DFT results

We ran DFT-r2SCAN on a configurationally random alloy of RuSiGe (Ge fraction 0.375) in P2_13 and found that its atomic volume is 13.5 A^3/atom.

We ran r2SCAN+U+rVV10 on W2O3I4 in P2/m and found that its atomic volume is 26.4 A^3/atom.

We ran DFT-r2SCAN on bytízite (Cu3SbSe3) and found that its atomic volume is 20.7 A^3/atom. In the lab, it shows a volume of 20.70 Å³/atom (diffraction).

We ran DFT-r2SCAN on a configurationally random alloy of Al0.733Ru0.267P in F-43m and found that its atomic volume is 19.8 A^3/atom.

We ran DFT-r2SCAN on a configurationally random alloy of Pt3In0.75Zr0.25 in Pm-3m and found that its atomic volume is 16.2 A^3/atom.

When low quartz (silicon(IV) oxide) is calculated with DFT-r2SCAN, the atomic volume is 12.6 A^3/atom. In experiments on it, the volume is 12.55 Å³/atom (diffraction).

When CaNpBr6 in C2/m is calculated with r2SCAN+rVV10, the atomic volume is 34.0 A^3/atom.

We ran DFT-r2SCAN on CuNbO3 in P2_1/c and found that its atomic volume is 11.1 A^3/atom. In the lab, CuNbO3 (C2/m) shows a volume of 13.54 Å³/atom (diffraction).

We ran r2SCAN+rVV10 on Cu2RuCl6 in R-3 and found that its atomic volume is 20.6 A^3/atom.

We ran DFT-r2SCAN on a random alloy of Sr0.25Ba0.75NbO3 in Pm-3m and found that its atomic volume is 13.6 A^3/atom.

We ran DFT-r2SCAN on Ca2Fe7O11 in C2/m and found that its atomic volume is 10.5 A^3/atom.

We ran DFT-r2SCAN on a configurationally random alloy of CuSc0.233Ga0.767O2 in R-3m and found that its atomic volume is 11.3 A^3/atom.